Y2Pt6B (Fm-3m)
functional: DFT (r2SCAN)
V/N: 16.3 Å^3/atom

SrMg6Al2 (P4/mmm), -0.75% biaxial strain in the (001) plane
functional: rSCAN
E(ε) − E(0): 0.535 meV/atom
mean in-plane normal stress in the tension-positive convention: -0.461 GPa

Ba3SrMg2Si4O14 (Cm), +1% uniaxial strain along [010]
functional: hybrid DFT (HSE06)
lattice parameter a: 11.47 Å
b-axis length: 11.73 Å
cell parameter along the c axis: 5.335 Å
density ρ: 4.092 g/cc
mean nearest-neighbour distance: 1.822 Å
minimum distance from Ba to its nearest neighbors: 2.646 Å

barium zincate (BaZnO2) (P3121), uniaxial strain ε = -1% along [0001]
functional: rigid-ion Morse (force field)
V/N: 17.0 Å^3/atom
experimental value: unstrained BaZnO2 (P3121): volume = 17.00 Å³/atom (diffraction)

Li4La4SiGe3 (C2)
functional: DFT (PBEsol)
density ρ: 5.003 g/cc
mean nearest-neighbour distance: 2.682 Å
lattice parameter a: 6.245 Å
b-axis length: 14.12 Å
cell parameter along the c axis: 6.244 Å
angle β between the conventional lattice vectors a and c: 90.02 °

Pd4ZrHf3Ge4 (Pm), (001) plane strained biaxially by +0.5%
functional: PET-OMat-S (machine-learned potential)
V/N: 17.2 Å^3/atom

NiBa4 (Pm-3m)
functional: hybrid DFT (HSE06)
V/N: 52.0 Å^3/atom

PbLa2I2 (R-3m)
functional: r²SCAN+rVV10
electron effective mass: 0.37 m0